With r2SCAN+rVV10, we obtain for Li$_{3}$GeTeSe$_{2}$ (#14) a V/N of 22.3 Å^3/atom.
With r2SCAN+U, we obtain for Ni$_{3}$Ti$_{5}$GeO$_{15}$ (#4) a V/N of 11.2 Å^3/atom.
With DFT-PBEsol, we obtain for Sc$_{2}$Zr$_{3}$MoN$_{6}$ (#65) a V/N of 11.2 Å^3/atom.
Calculations on monoclinic K6NiPtH2S4O12Cl4 (Cm, monoclinic) with DFT-r2SCAN yield a V/N of 18.3 Å^3/atom.
With r2SCAN+rVV10, we obtain for CdHSF (Pmn21) a V/N of 18.2 Å^3/atom.
Calculations on Cd3ZnTe4 (P63mc) with r2SCAN+rVV10 yield a V/N of 32.9 Å^3/atom.
Calculations on Ti$_{2}$W$_{3}$N$_{6}$ (#193) with DFT-r2SCAN yield a V/N of 10.5 Å^3/atom.
Calculations on BeZnGe$_{2}$As$_{4}$ (#82) with DFT-r2SCAN yield a V/N of 21.1 Å^3/atom.
Calculations on Ti$_{7}$O$_{9}$ (#12) with r2SCAN+U yield a V/N of 10.7 Å^3/atom.
With DFT-r2SCAN, we obtain for YFe$_{3}$Si$_{2}$ (#191) a V/N of 14.3 Å^3/atom.
With DFT-HSE06, we obtain for Zn$_{3}$Mo$_{2}$O$_{9}$ (#11) a V/N of 15.0 Å^3/atom. Experimentally, it has a volume of 14.68 Å³/atom (diffraction).
Calculations on AlZrNbO$_{6}$ (#150) with DFT-r2SCAN yield a V/N of 10.8 Å^3/atom.